- orthorhombic Fe4O5 (Cmcm, no. 63): B3LYP spin moment of Fe 3.86 μB, spin moment of O 0.21 μB
- hexagonal FeGe: HSEsol spin moment of Fe 2.82 μB [experimental value: ordered moment 1.7 μB (hexagonal, for Fe, neutron diffraction)]
- PbFe12O19 (P63/mmc): r2SCAN+rVV10 spin moment of Fe 3.82 μB, spin moment of O 0.42 μB
- tetragonal FeTe (P4/nmm, no. 129): HSEsol spin moment of Fe 3.33 μB [experimental value: ordered moment 2.3 μB (for Fe, approximate)]
- inverse Heusler Fe2CoSi (F-43m): DFT-r2SCAN spin moment of Fe 2.81 μB, spin moment of Co 1.20 μB
- Ca2Fe2O5 (Pnma): HSEsol spin moment of Fe 3.90 μB [experimental value: ordered moment 4.5 μB (for Fe, 4.2 K)]
- berthierite (FeSb2S4): PBE+U spin moment of Fe 3.48 μB
- LiFePO4 (Pnma): revPBE+D3 (remark: D3 may have made this false) spin moment of Fe 3.30 μB [experimental value: ordered moment 4.09 μB (olivine, orthorhombic, for Fe, quoted from earlier work)]
- o-Fe7C3 (Pnma, no. 62): optB88-vdW spin moment of Fe 1.84 μB
- monoclinic K2FeGe3Se8 (P2_1, no. 4): HSE06+D3 (remark: D3 may have made this false) spin moment of Fe 3.46 μB
- gupeiite (Fe3Si): DFT-PBE spin moment of Fe 2.53 μB [experimental value: ordered moment 1.2 μB (for Fe)]
- wolframite-type FeWO4: rev-vdW-DF2 spin moment of Fe 3.27 μB [experimental value: ordered moment 4.75 μB (for Fe, 30 K, neutron powder diffraction)]
- cubic Fe2GeO4 (Fd-3m, no. 227): r2SCAN+D3 (remark: D3 may have made this false) spin moment of Fe 3.48 μB [experimental value: ordered moment 4.05 μB (for Fe, 1.8 K, neutron powder diffraction)]
- delafossite CuFeO2: revPBE+D3 spin moment of Fe 3.60 μB [experimental value: ordered moment 4.4 μB (for Fe, by neutron diffraction)]
- trigonal FeBr2 (P-3m1, no. 164): revPBE+D3 (remark: D3 may have made this false) spin moment of Fe 3.48 μB [experimental value: ordered moment 4.2 μB (for Fe, 4.2 K)]
- cubic Fe3Al (Fm-3m, no. 225): vdW-DF2 spin moment of Fe 2.40 μB [experimental value: ordered moment 2.14 μB (ordered bcc, for Fe, Fe site with eight Fe neighbours)]
- orthorhombic LaFeO3: rev-vdW-DF2 spin moment of Fe 2.48 μB [experimental value: ordered moment 4.6 μB (for Fe)]
- triclinic Fe2B2O5 (P-1, no. 2): BEEF-vdW spin moment of Fe 3.33 μB
- orthorhombic FeSiO3 (Pbca, no. 61): DFT (LDA) (remark: it relaxed far from the starting structure) spin moment of Fe 3.31 μB
- clinopyroxene CaFeSi2O6: DFT (LDA) spin moment of Fe 3.32 μB
- Fe3Al2Si4 (Cmcm): r2SCAN+D4 spin moment of Fe 0.00 μB
- PrFe4P12 (Im-3): r2SCAN0 (remark: 4f moments left out) spin moment of Fe 0.22 μB
- C15 YFe2: DFT-PBEsol spin moment of Fe 1.69 μB [experimental value: ordered moment 1.77 μB (MgCu2 type, for Fe)]
- spinel MnFe2O4, based on the r²SCAN + U crystal structure: r2SCAN with its own U and V spin moment of Fe 4.06 μB [experimental value: ordered moment 3.78 μB (spinel, for Fe, 300 K, octahedral B site, neutron diffraction)]